First-principles data

Mg2GaAl3O8 (R-3m) by DFT-PBE => electron band mass 0.35 mₑ
(100)-oriented TiNbGe2Si2 surface (C2), 8.5 Å thick layer by DFT-PBE => average DOS within approximately ±0.2 eV of the Fermi level 0.583 states/eV per atom
NaLiPtH4 (I-4m2) by DFT-PBE => total (electronic + ionic) dielectric constant 14.5
B33 ZrNi (Cmcm), (001) surface, 4.0 Å film by DFT-PBEsol => surface energy σ 2.03 J/m2
W2MoTeS2Se3, sheet by DFT-PBE (remark: doubtful) => electron affinity χ 3.90 eV
Nb2CN (Pm) by LAK => average DOS within approximately ±0.4 eV of the Fermi level 0.400 states/eV per atom
monoclinic InGaO3 (C2/m), (100) surface, 12.7 Å film by DFT-r2SCAN => computed E_g 2.47 eV [observed: bulk InGaO3 (β-Ga2O3 type, C2/m): band gap 3.3 eV (approximate)]
YBi2O4Cl (P4/mmm), bromine substitutional on chlorine (Br_Cl), site fraction 1/4 by DFT-PBEsol => computed max. energy gap near E_F 1.247 eV, computed ε(lowest unoccupied) − ε(highest occupied) 1.247 eV [observed: undoped YBi2O4Cl (P4/mmm): band gap 2.5 eV (powder, diffuse reflectance)]
In2GaB3N3P3 (P31m) by DFT-PBE => lattice parameter a 5.752 Å, c-axis lattice parameter 5.608 Å
In3Al2GaN6 (Cm) by DFT-PBE => average volume per atom 13.3 Å3/atom
W3MoO12 (P4), nitrogen substitutional on oxygen (N_O) (site 6 of 6), with 4.17% nitrogen by DFT-PBE => net μ_spin per cell 1 μB, maximum spin magnetic moment on a single atom 0.695 μB
WMoTe4 (P-6m2), neutral tellurium vacancy (V_Te) (next to 3 W), 24-atom simulation cell, with respect to the elemental phases by DFT (LDA) (remark: doubtful: it includes the strain energy of another functional's geometry) => E_form 3.51 eV
ZnGeCl6, neutral zinc vacancy (V_Zn) in a sheet, 32-atom supercell by HSE03 => computed max. energy gap near E_F 3.058 eV, computed ε(lowest unoccupied) − ε(highest occupied) 0.235 eV, net μ_spin per cell 2 μB, maximum spin magnetic moment on a single atom 0.222 μB
(11-20)-oriented Cu2GaAlO4 surface (P-3m1), 7.3 Å thick layer by DFT-HSE06 => ionization energy 5.55 eV
GeSi3 (C2) by DFT-r2SCAN => average volume per atom 18.9 Å3/atom
CoNiSi2 (Pmm2), (110) surface, 4.4 Å film by DFT (LDA) => electron work function 5.11 eV
Ba2YInSe5 (Cmc21) by DFT-r2SCAN => average volume per atom 30.4 Å3/atom [observed: volume 29.37 Å³/atom (153 K, diffraction)]
(11-20)-oriented Hf2PtNiGe2 surface (R3m), 4.2 Å thick layer by DFT-PBEsol => mean nearest-neighbour distance 2.455 Å, vertical distance between the film's topmost and bottommost nuclei 2.327 Å, separation of the closest pair of atoms 2.350 Å
LaFe2Si2 (I4/mmm), (100) surface, 8.1 Å film by DFT-PBE (remark: doubtful) => surface energy σ 1.98 J/m2
Al3GaO6 (R3) by DFT-PBEsol => Γ-point frequency of the computational cell's topmost phonon branch 717.8 cm^-1
(11-20)-oriented ferroelectric LiNbO3 surface, 5.1 Å thick layer by DFT-PBEsol => ionization energy 6.36 eV
SnBiSbTe4 (R3m) by r2SCAN+rVV10 => electron band mass 0.17 mₑ
beta-Si3N4 (P63/m), gallium substitutional on silicon (Ga_Si), site fraction 1/12 by PW91 (remark: doubtful) => net μ_spin per cell 0.362 μB, maximum spin magnetic moment on a single atom 0.171 μB
(100)-oriented SrI2 surface (Pnma), 18.9 Å thick layer by HSE06@PBE => computed E_g 4.75 eV